Calculated properties

PET-OMat-S (machine-learned potential) predicts that Cs₂Cu₂Br₅I in Fmm2 has a shear modulus (Hill average) of 5.29 GPa, a Young's modulus (Hill average) of 13.64 GPa, a Poisson's ratio (Hill average) of 0.288, a longitudinal speed of sound in a polycrystal of 2.008 km/s, a transverse speed of sound in a polycrystal of 1.095 km/s and an elastic Debye temperature of 111.6 K.

r²SCAN gives rocksalt yttrium nitride in Fm3̄m a volume of 14.7 Å³ per atom. Experimentally, it has a volume of 14.65 Å³/atom (diffraction).

MACE-MPA-0 (machine-learned potential) predicts that MoCrSi₂ in P2₁ (ε_biax = -0.8% in the (001) plane) has a volume of 13.7 Å³ per atom.

PBEsol predicts that CuSiSb₂ in P4/mmm (under 4 GPa) has a change in volume of -4.269 %.